Calculated properties

## Mo$_{6}$WTi$_{30}$N$_{39}$ [P1, triclinic]
DFT (r2SCAN) results
heat of formation: -1.6 eV atom⁻¹

## Cd$_{2}$Ca$_{2}$SrS$_{5}$ [R3m, rhombohedral]
r2SCAN+rVV10 results
heat of formation: -1.8 eV atom⁻¹

## Zr$_{2}$CoN$_{2}$Se$_{2}$ [R-3m, rhombohedral]
DFT (r2SCAN) results
mean atomic volume: 16 A^3/atom

## lanthanum dioxymonocyanamide (La$_{2}$O$_{2}$(CN$_{2}$)) [Cmce, orthorhombic], (100)-oriented surface
DFT (r2SCAN) results
IE (semilocal DFT): 6.63 eV
EA (semi-local DFT): 2.68 eV

## La5Nd2O10 [R-3m]
DFT (r2SCAN) results
remark: 4f moments left out
magnetization M: 0.0 μB per atom

## NiTcAsO7 [P-3]
r2SCAN+U+rVV10 results
mean atomic volume: 12 A^3/atom

## Ti$_{13}$Si$_{3}$B$_{20}$ [P-6m2, hexagonal]
DFT-PBEsol results
mean atomic volume: 10 A^3/atom

## CuY$_{3}$SiSe$_{7}$ [P6$_{3}$, hexagonal]
DD-r2SCANH with spin-orbit coupling results
offset of the lowest direct gap above the band gap computed with DD-r²SCANH: 0.28 eV

## Sc$_{4}$Fr$_{2}$O$_{7}$ [P2$_{1}$/c, monoclinic], (010)-oriented surface
r2SCAN+rVV10 results
γ$_{surf}$: 0.4 J/m²

## (SF6)(F2) [R-3], (12-32) surface
r2SCAN+rVV10 results
γ$_{surf}$: 0.1 J/m²

## MnCo$_{2}$N$_{3}$ [Imm2, orthorhombic]
DFT (r2SCAN) results
heat of formation: -0.1 eV atom⁻¹

## orthorhombic MgB$_{12}$C$_{2}$, (101)-oriented surface
band alignment in G0W0 (on r2SCAN's bands) results
remark: about 0.6 eV less on a face of like energy
ionization energy (G0W0): 6.77 eV
E$_{vac}$ − E$_{CBM}$ (G0W0, most stable face): 3.60 eV

## Al$_{2}$Li$_{2}$GeTe$_{6}$ [I-42d, tetragonal]
a fit to the RPA's screening (on r2SCAN's bands) results
inverse screening length: 1.12 Å⁻¹

## Dy$_{7}$As$_{3}$Se$_{6}$ [P-31m, trigonal]
DFT (r2SCAN) results
shear modulus G: 38 GPa
Young's modulus of elasticity: 94 GPa

## Al$_{12}$Cd$_{4}$PbS$_{21}$ [Fmm2, orthorhombic]
DFT (r2SCAN) results
magnetization M: 0.0 μB per atom

## Mg$_{3}$Sr$_{2}$Se$_{5}$ [C2/m, monoclinic]
r2SCAN+rVV10 results
bulk modulus B$_{0}$: 56 GPa

## HgNa$_{8}$Te$_{4}$ [P4/mmm, tetragonal]
G₀W₀@r2SCAN (with r2SCAN's spin-orbit coupling added) results
calculated smallest direct gap from G0W0 with spin-orbit coupling: 2.25 eV
calculated minimum direct gap minus fundamental gap from G0W0 with spin-orbit coupling: 0.00 eV

## Th$_{3}$SiS$_{8}$ [I-42m, tetragonal]
r2SCAN+rVV10 results
magnetization M: 0.0 μB per atom

## MoTi$_{2}$Te$_{2}$S$_{4}$ [R-3m, rhombohedral]
r2SCAN+rVV10 results
D$_{calc}$: 4.95 g/cc
E$_{hull}$ (compound itself excluded from the hull): 39 meV per atom
atomisation energy per atom: 4.79 eV atom⁻¹
density of states at the Fermi energy: 0.14 per eV per atom

## SbSeCl [P321]
r2SCAN+D4 results
interlayer sliding barrier: 0.75 meV Å⁻²
sliding energy barrier (higher value if there are two interlayer gaps): 1.55 meV Å⁻²

## Cr$_{3}$Ge$_{2}$O$_{7}$Cl$_{3}$ [R3m, rhombohedral], (11-20)-oriented surface
r2SCAN+U+rVV10 results
γ$_{surf}$: 1.0 J/m²

## Tc$_{8}$Ti$_{10}$BaGe$_{2}$ [P4/nmm, tetragonal]
DFT (r2SCAN) results
surface energy γ of the lowest-energy face in its most stable termination: 0.20 J/m²
WF of the most easily formed facet in its most stable termination: 2.46 eV

## GaAl3As4 [P-43m], (110) surface
DFT (r2SCAN) results
r²SCAN adsorption energy E$_{ads}$ of molecularly adsorbed NH$_{3}$: -1.77 eV

## cubic KTO
hybrid DFT (HSE06) results
calculated bandgap: 3.6 eV
measured: band gap 3.55 eV (295 K, spectroscopic ellipsometry)

## Be$_{16}$Mg$_{7}$N$_{15}$ [C2/m, monoclinic]
DFT (r2SCAN) results
D$_{calc}$: 3.02 g/cc
E$_{hull}$ (compound itself excluded from the hull): 56 meV per atom
atomisation energy per atom: 4.95 eV atom⁻¹

## shandite-type Pb$_{2}$Pd$_{3}$S$_{2}$
DFT (r2SCAN) results
mean atomic volume: 21 A^3/atom

## LuHf2Ta4N8 [P2/m]
DFT (r2SCAN) results
magnetization M: 0.0 μB per atom

## BaSr2La9Cu6N12 [Amm2]
DFT (r2SCAN) results
E$_{hull}$ (compound itself excluded from the hull): 29 meV per atom
atomisation energy per atom: 5.11 eV atom⁻¹
density of states at the Fermi energy: 0.19 per eV per atom

## Zr$_{12}$Al$_{4}$N$_{9}$ [P-62m, hexagonal]
DFT (r2SCAN) results
heat of formation: -1.4 eV atom⁻¹

## Y2AlVO6 [P21/c]
DFT (r2SCAN) results
largest atomic magnetic moment: 1.46 Bohr magnetons
J$_{s}$: 0.00 T
ferromagnetic stabilization energy relative to the lowest competing magnetic order: -2 meV per magnetic atom

## K$_{4}$O$_{5}$S [P2$_{1}$/m, monoclinic]
r2SCAN+rVV10 results
D$_{calc}$: 2.35 g/cc
E$_{hull}$ (compound itself excluded from the hull): 67 meV per atom
atomisation energy per atom: 3.87 eV atom⁻¹

## Ta3W2In [Cmcm]
DFT (r2SCAN) results
magnetization M: 0.0 μB per atom